Calculated properties

PBE+D3(BJ) gives Se [P3121, no. 152] (uniaxial strain ε = -1% along [11-20]) an atomic volume of 24.3 Å³/atom. Measurements on unstrained Se (P3121) find a volume of 26.10 Å³/atom (diffraction).